First-principles data

MgCuO2 [I41/amd], (001) surface, 6.8 Å film by LDA => calculated band gap 0.0 eV
WZ gallium(III) arsenide(101̄0) surface, slab thickness = 10.4 Å by PBE0@PBE => calculated band gap 2.3 eV [measured: bulk GaAs (zincblende, F-43m): band gap = 1.4 eV]
Al6P2As3Sb [Cm], (010) surface, 6.1 Å film by PBEsol => calculated band gap 0.9 eV
Rh (metallic rhodium), (111) surface plane, slab thickness = 6.5 Å by PBEsol => calculated band gap 0.0 eV [measured: bulk Rh (Fm-3m): band gap = 0 eV (a metal, no gap)]
hexagonal LaI (lanthanum monoiodide) [P6₃/mmc, no. 194], (112̄0) surface plane, slab thickness = 4.0 Å by PBE => calculated band gap 0.0 eV
SnGeSiN4 [P21/m], (010) surface, 4.7 Å film by HSE06@PBE => calculated band gap 1.1 eV
hexagonal vanadium disilicide by PBE => calculated band gap 0.0 eV [measured: band gap = 0 eV (a metal, no gap)]
tetragonal ordered Mg₀.₅Zn₀.₅O(110) surface [P4/mmm, no. 123], slab thickness = 6.3 Å by HSE06@PBE => calculated band gap 3.0 eV [measured: Mg0.5Zn0.5O (alloy, P63mc): band gap = 4.5 eV (film)]